First-principles data

B2 MoW was studied in PET-OMat-S (machine-learned potential), where its volume equals 16.0 A^3/atom. L12 Pt3Ga was studied in PBEsol, where its volume equals 14.7 A^3/atom. In the lab, Pt3Ga (P4/mbm) shows a volume of 14.76 Å³/atom (diffraction). tetragonal RbYCr2O6 (#123) was studied in MACE-MPA-0 (machine-learned potential), where its volume equals 11.7 A^3/atom. cubic Ba2CoMoO6 (#225) (ε_biax = -1% in the (001) plane) was studied in r2SCAN, where its magnetic moment equals 0.30 μB per atom.